Simulation summary

Formula & Space group & Case & observed & Theory & Remark & Result \\
\hline
KSbSe2 & P2/c & under uniaxial strain of +4.5% in the [001] direction & - & PET-OMat-S (machine-learned potential) & - & energy relative to the unstrained structure 6.734 meV atom⁻¹; applied uniaxial stress (σ > 0 for tension) 1.351 GPa \\
ScCu2GaO4 & P-3m1 & +3% (0001) biaxial strain & - & PBEsol & - & electron effective mass m* 0.46 m_0 \\
Y4MgZnS8 & F-43m & -0.75% uniaxial strain along [111] & - & PBEsol & - & energy relative to the unstrained structure 0.359 meV atom⁻¹; applied uniaxial stress (σ > 0 for tension) -0.601 GPa \\
FeMoSi2 & P21 & [010]–[100] shear strain: +4.5% & - & PBE & - & net spin moment 0.17 μB per atom \\
LuIn2Ga & P4/mmm & under uniaxial strain of +0.8% in the [100] direction & - & SevenNet-0 (machine-learned potential) & - & volume 22.8 Å^3/atom \\
AuSn8Sb & C222 & -2.4% biaxial strain in the (001) plane & - & PW91 & doubtful: the k-mesh, or the interpolation on it, may be too coarse & DOS within ~0.2 eV of EF 0.490 states/eV per atom \\
Sn7ZnO8 & Cm & - & - & rev-vdW-DF2 & - & mean distance d_avg of the 2 nearest atoms from the Zn site 1.990 Å \\
Ge2SSe & P21/m & -0.8% uniaxial strain along [100] & unstrained Ge2SSe (alloy, Pnma): band gap 1.28 eV (optical absorption) & rev-vdW-DF2 & - & calculated energy gap 0.87 eV \\
WGe2O6 & C222 & - & - & PET-OMat-S (machine-learned potential) & without LO-TO splitting & highest-frequency Γ mode without LO–TO splitting 1032 cm^-1 \\
Ni & Fm-3m & - & ordered moment 0.6 μB (for Ni, reduced to saturation at 0 K) & RPBE & - & DOS within ~0.2 eV of EF 1.547 states/eV per atom; mean carrier speed at the Fermi energy 3.016 10⁵ m/s; spin polarization ratio near the Fermi energy -78.42 %; max. atomic spin moment ms 0.641 μB \\
Pb3Sn2ZnSe6 & P4mm & - & - & HSEsol & - & calculated energy gap 0.46 eV \\
germanium nitride (Ge3N4) & P31c & [0001] axis strained by +3.6%, remaining dimensions unchanged & - & PBEsol & doubtful & harmonic average of the effective mass of holes over crystal directions 1.501 m_0 \\
wurtzite indium antimonide & P63mc & +2% (11-20) biaxial strain & unstrained InSb (zincblende, F-43m): band gap 0.17 eV (300 K) & RPBE & - & calculated energy gap 0.00 eV \\
Y2AlBN4 & Cm & at 10 GPa & - & r2SCAN & - & electron effective mass m* 0.45 m_0 \\
TaSi2C3 & I-4m2 & - & - & PBEsol & - & DOS within ~0.2 eV of EF 0.354 states/eV per atom \\
Mn3Si & Pm-3m & - & - & PBE & - & net spin moment 1.24 μB per atom \\
yttrium tantalate (YTaO4) & P21/c & - & - & PBE & - & electron effective mass m* 1.42 m_0 \\
diniobium carbide (Nb2C) & P-3m1 & +2.4% (0001) biaxial strain & - & PBEsol & - & out-of-plane strain normal to (0001) -1.477 % \\
CdZnS2 & P3m1 & - & - & PBEsol & - & bulk modulus K 68 GPa \\
Al2GaP3 & Imm2 & - & - & PET-MAD-S 1.6 (machine-learned potential) & - & heat of formation -0.66 eV/atom \\
1T-RhTe2 & P-3m1 & +1.2% biaxial strain in the (0001) plane & unstrained RhTe2 (Pa-3): volume 22.27 Å³/atom (diffraction) & PBE+rVV10L & - & volume 24.4 Å^3/atom \\
1T-SnSe2 & P-3m1 & +1% uniaxial strain along [1-100] & - & LDA & - & energy relative to the unstrained structure 0.736 meV atom⁻¹; applied uniaxial stress (σ > 0 for tension) 0.947 GPa \\
MnFe3 & Cmmm & - & - & PBE & doubtful: it includes the strain energy of another functional's geometry & heat of formation 0.16 eV/atom \\
SrPbNb2O6 & P4/mmm & - & - & SCAN & - & heat of formation -2.59 eV/atom \\
YLuO3 & P63/mmc & - & - & MACE-MPA-0 (machine-learned potential) & - & volume 14.8 Å^3/atom \\
TaAl & P4/mmm & - & - & PET-OMat-S (machine-learned potential) & - & volume 16.8 Å^3/atom \\
SnMgO2 & P21/m & - & - & LDA & - & calculated energy gap 1.66 eV \\
GeSiC2 & P-4m2 & -0.75% biaxial strain in the (001) plane & - & PBE+D3 & - & electron effective mass m* 0.29 m_0 \\
Zn3Hg3Se2Te4 & P3m1 & - & - & HSE06 & - & calculated energy gap 0.31 eV \\
GeAs2CSe5 & P3m1 & - & - & HSE06 & doubtful: the step to a band edge, which was taken from another method's bands, may not hold here & calculated energy gap 0.21 eV \\
AuCo4In3 & P-6m2 & at 5 GPa & - & PBE & - & DOS within ~0.2 eV of EF 0.971 states/eV per atom; spin polarization ratio near the Fermi energy -63.20 %; max. atomic spin moment ms 1.841 μB \\
ordered InSe0.75S0.25 & - & two-dimensional crystal & - & r2SCAN & - & lattice parameter along the a axis 3.997 Å; lattice parameter b 6.919 Å; average nearest-neighbour interatomic distance 2.606 Å; thickness d from the bottommost to the topmost atom 5.373 Å \\